Computed values

trigonal Ta2NbRh9 in P-3m1 was studied in BEEF-vdW, where its formation energy equals -0.57 eV per atom.
Within r²SCAN, NiSn2 in Fm-3m is found to have a density of states within about 0.2 eV of the Fermi level of 0.361 states/eV per atom.
SrLaLiSSe2 in Cmcm was studied in r2SCAN+D3(BJ)-ATM, where its hole mass (harmonic mean over directions) equals 0.784 m_e.
Within HSE06, tetragonal Rb4OBrI in I4mm is found to have an electron effective mass of 0.38 electron masses.
Within rVV10, rhombohedral SiSTe in R-3m ((0001) plane strained biaxially by +1.5%, remaining dimensions unchanged) is found to have a computed band gap of 0.00 eV.
rhombohedral CaIn2TiO6 in R3 (at 6 GPa) was studied in HSE06, where its computed smallest direct gap equals 4.588 eV.
Within HSE06, monoclinic aluminum selenide in Cc (under biaxial strain of -2% in the (001) plane) is found to have a computed smallest direct gap of 2.948 eV, an energy relative to the unstrained cell of 4.226 meV/atom and a mean in-plane stress, positive in tension of -1.422 GPa. In the lab, unstrained Al2Se3 (Cc) shows a band gap of 3.1 eV.
Within r²SCAN, cubic YCu4Al in F-43m (at the lattice parameters of ScCu4Al) is found to have a mean distance to the nearest neighbour of 2.564 Å and a mean distance from the Y site to its 16 nearest neighbours of 2.891 Å.
Within PET-OMat-S (machine-learned potential), MoIr in P4/mmm is found to have a formation energy of -0.31 eV per atom.
rhombohedral Ca2LaNbO6 in R-3 was studied in GGA-PBEsol, where its elastic Debye temperature equals 493.3 K.
Within DD-PBE0, orthorhombic Mg4ZnO5 in Immm ((010) plane strained biaxially by -3%, remaining dimensions unchanged) is found to have a computed band gap of 6.91 eV.
trigonal calcium magnesium nitride in P-3m1 (under uniaxial strain of -1.5% in the [0001] direction) was studied in r²SCAN, where its energy relative to the unstrained cell equals 1.684 meV/atom and its uniaxial stress, positive in tension equals -2.617 GPa.
Within GGA-PBEsol, tetragonal Sc2Zn in I4/mmm (at the lattice parameters of Hf2Zn) is found to have a resistivity from phonons at 300 K (in the basal plane) of 98.44 μΩ cm, a resistivity from phonons at 300 K (along c) of 97.57 μΩ cm, an electron-phonon coupling constant λ of 0.957 and an electrons' mean free path at 300 K of 1.715 nm.
Within HSE06, rhombohedral Y4AuZn2Al in R-3m is found to have a computed band gap of 0.00 eV.
Within PET-OMat-S (machine-learned potential), rhombohedral MgPdO3 in R-3 is found to have an elastic constant C44 of 77.51 GPa, a Poisson's ratio (Hill average) of 0.294, a longitudinal speed of sound in a polycrystal of 6.762 km/s, a transverse speed of sound in a polycrystal of 3.655 km/s and an elastic Debye temperature of 548.6 K.
stannite silver zinc tin sulfide (under biaxial strain of +0.5% in the (001) plane) was studied in r²SCAN (remark: without LO-TO splitting), where its highest zone-center phonon equals 335 cm⁻¹.